First-principles data

| Compound | Space group | Theory | Theoretical electronic band gap [eV] | expt. |
|---|---|---|---|---|
| strontium yttrium niobate | C2/m, No. 12 | hybrid DFT (HSE06) | 4.81 | Sr2YNbO6 (P21/c): band gap = 3.9 eV (powder, diffuse reflectance) |
| PdRb4P2Se8 | P-1, No. 2 | hybrid DFT (HSE06) | 2.27 | - |
| PaLiAsN | P4/nmm, No. 129 | hybrid DFT (HSE06) | 0.45 | - |
| Al3EuPb2O8 | Pn-3m, No. 224 | hybrid DFT (HSE06) | 2.74 | - |
| TaMn2B4 | Immm | DFT (r2SCAN) | 0.00 | - |
| MoW3Nb2 | Cmmm, No. 65 | DFT (r2SCAN) | 0.00 | - |
| Ac2H4Se | R-3m | hybrid DFT (HSE06) | 3.55 | - |
| CaEu2OsO6 | P21/c | hybrid DFT (HSE06) | 0.16 | - |
| BiAgRbCs | P21/m, No. 11 | r2SCAN+rVV10 | 1.24 | - |
| LiPb2NiO6 | P1 | hybrid DFT (HSE06) | 1.37 | - |
| ScB3F12 | P63/m, No. 176 | hybrid DFT (HSE06) | 7.86 | - |
| RbH2I3O9 | P1, No. 1 | hybrid DFT (HSE06) | 4.84 | - |